First-principles data

Within r2SCAN+rVV10, Fr6Te2S (Pnma, #62) is found to have an incompressibility of 13 GPa.
Li2Ba4MgIrO6F6 (I4/mmm, #139) was studied in r2SCAN+rVV10, where its incompressibility equals 103 GPa.
YScV2Ge2 (I4mm) was studied in DFT-r2SCAN, where its incompressibility equals 90 GPa.
Within DFT-r2SCAN, orthorhombic perovskite NaOsO3 is found to have an incompressibility of 167 GPa. In the lab, it shows a bulk modulus of 152 GPa (orthorhombic perovskite, synchrotron XRD compression to 41 GPa).
Within r2SCAN+U, Mg4Ni3Mn5O16 (P2/m) is found to have an incompressibility of 140 GPa.
Within DFT-r2SCAN, L21 Co2HfSi is found to have an incompressibility of 205 GPa.
Within DFT-r2SCAN, the vanadium cobalt ruthenium arsenide V2CoRuAs2 (P21/m, #11) is found to have an incompressibility of 176 GPa.
HgMn2UO6 (R3) was studied in r2SCAN+U+rVV10, where its incompressibility equals 122 GPa.
Within DFT-r2SCAN, the copper vanadium oxide CuV3O8 (P-1, #2) is found to have an incompressibility of 58 GPa.
the iron oxide Fe2O3 (P4122, #91) was studied in r2SCAN+U, where its incompressibility equals 173 GPa. As measured, Fe2O3 (corundum, R-3c) has a bulk modulus of 206.6 GPa.
Within DFT-r2SCAN, the scandium vanadium nitride ScVN2 (P63/mmc, #194) is found to have an incompressibility of 272 GPa.
Within DFT-r2SCAN, Sc2MnAlB2 (Cm) is found to have an incompressibility of 97 GPa.